BaZrPb2O7 (Imma, no. 74) / PBE / calculated band gap 0.6 eV
platinum (Im-3m, no. 229) / PET-MAD-S 1.6 (machine-learned potential) / energy relative to the hcp structure 39.66 meV/atom
TiW3N2 (Imm2) / PET-OMat-S (machine-learned potential) / energy of formation -0.4 eV per atom
AuCu3-type LuGa3 / PBEsol / density of states within about 0.2 eV of the Fermi level 0.379 states/eV per atom / mean Fermi velocity 7.893 10⁵ m/s / shear modulus (Hill average) 45.36 GPa / Young's modulus (Hill average) 114.1 GPa / elastic constant C11 137.8 GPa / elastic constant C12 48.65 GPa
chalcopyrite lithium indium ditelluride / PBE / bulk modulus 24 GPa
silver chromium diselenide (R3m, no. 160) / PBE / largest spin moment on one atom 2.834 μB [experimental value: ordered moment = 2.58 μB (layered R3m, ordered Ag, for Cr, 1.5 K, neutron powder diffraction)]
lead monoselenide (P63/mmc, no. 194) / rev-vdW-DF2 / density of states within about 0.2 eV of the Fermi level 0.033 states/eV per atom / shear modulus (Hill average) 23.18 GPa / Young's modulus (Hill average) 59.98 GPa / energy relative to the rocksalt structure 53.71 meV/atom / Poisson's ratio (Hill average) 0.294 / longitudinal speed of sound in a polycrystal 3.150 km/s [experimental value: PbSe (Fm-3m): shear modulus = 26.2 GPa (isotropic average of measured elastic constants), Young's modulus = 64.3 GPa (polycrystal, PECS sintered, resonant ultrasound spectroscopy), Poisson's ratio = 0.29 (300 K, ultrasonic pulse-echo), longitudinal speed of sound = 3200 m/s, or 3.2 km/s (300 K, ultrasonic pulse-echo)]
costibite cobalt sulfoantimonide (Pmn21, no. 31), at 2.5 gigapascals / PBEsol / density of states within about 0.2 eV of the Fermi level 0.167 states/eV per atom
L12 Pd3Au, biaxial ε∥ = -2%, (110) plane / PBEsol / volume 15 Å³ per atom
ordered MoS0.75Se1.25 (P3m1, no. 156), biaxially strained by +1.6% in the (0001) plane, cell otherwise fixed / PBE+D3(BJ) / mean distance to the nearest neighbour 2.477 Å / shortest distance from Mo to its first shell of neighbours 2.421 Å / longest distance from Mo to its first shell of neighbours 2.537 Å
CdPbTe2 (P-4m2, no. 115) / PET-OMAD-S (machine-learned potential) / energy of formation -0.2 eV per atom
TmFe9Cu2 (R-3m, no. 166) / PBE / lattice constant a 4.819 Å / lattice constant c 23.29 Å
GeCrTe3, 2D sheet, strained +2.4% along both in-plane axes / PBE / electron affinity 4.6 eV
Al8P3As5 (Pm) / GFN1-xTB (tight binding) / volume 22 Å³ per atom
Sc2AlP3 (P-6m2, no. 187) / optB88-vdW / density of states within about 0.2 eV of the Fermi level 0.177 states/eV per atom
Sc2ReO5 (P4/n, no. 85), in the Y2ReO5 lattice / r²SCAN+D3(BJ) / hole mass (harmonic mean over directions) 2.242 m_e
HfSTe, 2D sheet / HSE06 / calculated smallest direct gap 1.173 eV
olivine-type CaFeSiO4 / PBE+U / net moment 0.0 μB per atom
Co3Ni2Cu (P-3m1, no. 164) / PBE / density of states within about 0.2 eV of the Fermi level 1.076 states/eV per atom / spin polarisation near the Fermi level -68.50 % / largest spin moment on one atom 1.789 μB
ordered Cs1.5Rb0.5LiInF6 (R3m, no. 160) / PBEsol / calculated smallest direct gap 5.403 eV
BiSbTe3, 2D sheet / LDA / lowest optical phonon at the zone centre (negative if imaginary) 43.73 cm⁻¹
NbWCAs (Pmma, no. 51) / r²SCAN / energy of formation -0.1 eV per atom
La3PbN (Pm-3m), at 1 GPa / PET-MAD-S 1.6 (machine-learned potential) / lowest optical phonon at the zone centre (negative if imaginary) 63.51 cm⁻¹
L21 Cu2CoSn / PET-OMat-S (machine-learned potential) / volume 14 Å³ per atom
CoFe (Cmmm, no. 65) / LAK / net moment 2.3 μB per atom [experimental value: CoFe (Pm-3m): saturation moment per atom = 2.4 μB (nearly complete atomic order)]
ordered Cs0.5Li0.5PbCl3 (P4/mmm, no. 123), at 4.5 gigapascals / LDA / mean electron mass 0.31 electron masses
KBaFe4As4 (C2/m) / MACE-MPA-0 (machine-learned potential) / bulk modulus 94 GPa
ZrCl4 (P2/c), -4.5% uniaxial strain along [010] / PBE+D3(BJ) / lattice constant a 6.446 Å / lattice constant b 7.074 Å / lattice constant c 6.284 Å / density 2.876 g/cm³ / mean distance to the nearest neighbour 2.397 Å / shortest distance from Zr to its first shell of neighbours 2.324 Å [experimental value: ZrCl4 (P2/c): a = 6.361, b = 7.407, c = 6.256 Å (X-ray diffraction, on the paper's own axes); unstrained ZrCl4 (monoclinic, P2/c): density = 2.8 g/cm³]
BiSbSeTe2, 2D sheet / HSE03 / calculated band gap 1.0 eV
scandium sesquiselenide (R-3m, no. 166) / PBE+D3(BJ) / lowest optical phonon at the zone centre (negative if imaginary) 68.12 cm⁻¹
Li2SiO3 (Cmc21), -1.2% biaxial strain in the (001) plane / rev-vdW-DF2 / mean electron mass 0.55 electron masses
VSnSe4 (P-3m1, no. 164), in the VSnS4 lattice / LDA / calculated band gap 0.0 eV